DFT results

| Compound | Symmetry | System | measured | Method | Remark | Result |
|---|---|---|---|---|---|---|
| γ-LiAlO2 | - | -0.5% isotropic strain within the (001) plane | unstrained LiAlO2 (P41212): volume 10.43 Å³/atom (345 K, diffraction) | PET-OMAD-S (machine-learned potential) | - | volume per atom 10.4 Å3/atom |
| trigonal Sn2S2SeTe | P3m1, No. 156 | - | - | PBE+D3(BJ) | - | N(E) within ~0.2 eV of EF 0.276 states/eV per atom; isotropically averaged Drude plasma energy 2.503 eV; Drude plasma frequency for light polarized in the basal plane 2.920 eV; bare c-axis plasma frequency ωp,c 1.318 eV; (ρλ)_avg over directions 38.69 10⁻¹⁶ Ω m²; ρλ figure of merit for basal-plane transport 28.84 10⁻¹⁶ Ω m² |
| rhombohedral InGaScAlSe6 | R3, No. 146 | - | - | r2SCAN meta-GGA | - | calculated min. direct gap 1.061 eV |
| trigonal GaAlNAs | P3m1, No. 156 | -1% isotropic strain within the (0001) plane | - | revPBE+D3 | - | N(E) within ~0.2 eV of EF 0.105 states/eV per atom |
| tetragonal TeMoO6 | P4/mbm, No. 127 | at a pressure of 15 GPa | - | r2SCAN meta-GGA | - | a-axis lattice constant 5.044 Å; c-axis length 7.417 Å; mass per unit volume 5.624 g cm⁻³; nearest-neighbor distance averaged over all atoms 1.861 Å; smallest first-neighbour distance of tellurium 1.854 Å; distance from tellurium to the furthest atom in its first coordination sphere 1.866 Å |
| tetragonal Lu2PdGa8 | P4/mmm, No. 123 | - | - | PW91 | - | volume per atom 18.5 Å3/atom |
| orthorhombic Ga5AlP3As3 | Pmm2, No. 25 | +1% axial strain in the [001] direction | - | HSE06@PBE | - | calculated min. direct gap 2.092 eV |
| L12 LaSn3 | - | - | bulk modulus 51.5 GPa (295 K, from elastic constants of the neutron phonon dispersion) | PBE+D3 | - | K0 59 GPa |
| hexagonal AlBN2 | P-6m2, No. 187 | at a pressure of 6 GPa | - | rVV10 | - | volume per atom 11.0 Å3/atom |
| rock-salt NaBr | - | -2.4% isotropic strain within the (001) plane | unstrained NaBr (Fm-3m): electronic permittivity 2.62 (square of refractive index, labelled sodium D line), refractive index 1.641 (at 589 nm, 298 K) | AM05 | - | lowest q = 0 optical phonon frequency ν_opt (minus sign if imaginary) 107.8 cm-1; direction-averaged optical dielectric constant 2.880; directionally averaged long-wavelength refractive index 1.697; birefringence (ne − no) 0.003 |
| orthorhombic CrVO4 | Cmmm, No. 65 | - | CrVO4 (Cmcm): ordered moment 2.1 μB (powder, for Cr, 4.2 K, low-resolution neutron diffraction) | DFT (PBEsol) | - | N(E) within ~0.2 eV of EF 0.345 states/eV per atom; electron spin polarization in an energy window around EF 85.89 %; largest local magnetic moment (spin contribution) 2.013 Bohr magnetons |
| w-BN | - | - | BN (hexagonal, AA' stacking, P63/mmc): highest zone-centre phonon 1367 cm⁻¹ (infrared spectroscopy) | DFT (PBEsol) | without LO-TO splitting | ω_max(Γ) 1118 cm-1 |
| rhombohedral TaNbV3Mn | R3m, No. 160 | -1% isotropic strain within the (0001) plane | - | WC | - | N(E) within ~0.2 eV of EF 0.496 states/eV per atom |
| orthorhombic Al2YN3 | Immm, No. 71 | - | - | r2SCAN meta-GGA | - | formation energy per atom -1.33 eV per atom |
| chalcopyrite CuGaSe2 | I-42d, No. 122 | +0.5% isotropic strain within the (001) plane | unstrained CuGaSe2 (chalcopyrite, I-42d): a = 5.61 Å (300 K), density 5.56 g/cm³ | DFT (PBE) | - | a-axis lattice constant 5.700 Å; c-axis length 11.20 Å; mass per unit volume 5.316 g cm⁻³; nearest-neighbor distance averaged over all atoms 2.444 Å; smallest first-neighbour distance of selenium 2.434 Å; distance from selenium to the furthest atom in its first coordination sphere 2.473 Å |
| cubic SrHfO3 | Pm-3m | - | - | MACE-MPA-0 (machine-learned potential) | - | energy difference ΔE with respect to the I4/mcm phase 28.39 meV per atom |